Benchmark for YbCuW2O8 (P2/c)

### Volume
| source | value | notes |
|---|---|---|
| r2SCAN+U | 12.18 Å³/atom | calculated |
| HSE06 hybrid DFT | 12.26 Å³/atom | calculated |
| r2SCAN meta-GGA | 12.13 Å³/atom | calculated |
| expt. | 12.07 Å³/atom | diffraction |